{"compound": "Sr3NiRu2O9", "space_group": "C2/c", "method": "r²SCAN", "spin polarisation of a current along its best direction [%]": 0.0, "largest altermagnetic splitting [eV]": 0.00, "mean altermagnetic splitting [eV]": 0.000, "lead of the best altermagnetic order over the best other [meV per magnetic atom]": -1.1}
{"compound": "AgHfBS4", "space_group": "Cmcm", "method": "r²SCAN", "formation energy [eV/atom]": -0.8}
{"compound": "silica", "space_group": "P-421m", "system": "start: r²SCAN", "method": "G0W0 from r²SCAN", "least direct gap by G0W0 from r2SCAN [eV]": 9.83, "excess of the least direct gap over the band gap by G0W0 from r2SCAN [eV]": 0.00, "experiment": "SiO2 (P42/mnm): optical gap 8.75 eV (single crystal, 290 K, optical absorption threshold)"}
{"compound": "KLiMnTe2", "space_group": "I-4m2", "method": "r²SCAN+rVV10", "density [g/cm³]": 4.09, "energy above competing phases [meV/atom]": -12, "cohesive energy [eV/atom]": 3.23}
{"compound": "Na2SiN2", "space_group": "Ibam", "method": "HSEsol", "calculated band gap [eV]": 3.6}
{"compound": "Fe2VS4", "space_group": "Cc", "method": "r²SCAN+rVV10", "density [g/cm³]": 4.16, "energy above competing phases [meV/atom]": 43, "cohesive energy [eV/atom]": 4.64}
{"compound": "rock-salt magnesium selenide", "method": "r²SCAN", "electronic permittivity by r2SCAN": 5.76, "experiment": "electronic permittivity 5.95 (rock-salt)"}
{"compound": "stannite copper manganese tin selenide", "space_group": "I-42m", "method": "r²SCAN+rVV10", "calculated band gap [eV]": 0.1, "experiment": "Cu2MnSnSe4 (kesterite, I-4): band gap 0.88 eV (direct)"}
{"compound": "orthorhombic sodium perchlorate", "space_group": "Cmcm", "method": "r²SCAN0", "formation energy [eV/atom]": -0.6, "experiment": "formation enthalpy -92.18 kcal/mol, or -0.6662 eV/atom (orthorhombic, 298 K)"}
{"compound": "Y3Pb(111) surface", "space_group": "Pm-3m", "method": "r²SCAN", "surface energy [J/m2]": 0.9}
{"compound": "K3As7", "space_group": "R3m", "method": "r²SCAN+rVV10", "density [g/cm³]": 3.17, "cohesive energy [eV/atom]": 2.76}
{"compound": "GdCu3S3", "space_group": "P-31m", "method": "GGA-PBE", "density [g/cm³]": 5.86, "energy above competing phases [meV/atom]": -5, "cohesive energy [eV/atom]": 4.22, "experiment": "GdCu3S3 (monoclinic): density 5.8 g/cm³ (X-ray)"}
{"compound": "KCaBiI6", "space_group": "C2", "method": "r²SCAN", "magnetic moment [μB/atom]": 0.0}
{"compound": "Fe3AlO6", "space_group": "Pna21", "method": "HSE", "calculated band gap [eV]": 3.5}
{"compound": "Pb3Lu2Te2O12", "space_group": "P1", "method": "GGA-PBE", "volume [Å³/atom]": 15}
{"compound": "EuBi2O4", "space_group": "C2/m", "method": "r²SCAN+rVV10", "formation energy [eV/atom]": -1.9}